Simulation summary

- spinel ZnV2O4: WC (remark: not the ground state) total magnetic moment per atom 0.6 Bohr magnetons per atom
- iron carbodiimide (FeCN2) [R-3m]: WC total magnetic moment per atom 0.0 Bohr magnetons per atom
- Co2NiAl2 [R3m]: r²SCAN total magnetic moment per atom 0.5 Bohr magnetons per atom
- SrCr2C2 [I4/mmm], +1% biaxial strain in the (001) plane: WC total magnetic moment per atom 0.0 Bohr magnetons per atom
- GeMoTe3 [R-3]: TM total magnetic moment per atom 0.5 Bohr magnetons per atom
- TiMoS3Te [P3m1], at 4 GPa: SCAN+rVV10 total magnetic moment per atom 0.1 Bohr magnetons per atom
- Heusler TiCo2Al [Fm-3m], +2.4% biaxial strain in the (001) plane: GGA-PBEsol total magnetic moment per atom 0.2 Bohr magnetons per atom [measured: unstrained TiCo2Al (Fm-3m): saturation moment per atom 0.1875 μB (5 K, SQUID magnetometry)]
- MgPt2Co [C2/m]: PBEsol+SOC total magnetic moment per atom 0.5 Bohr magnetons per atom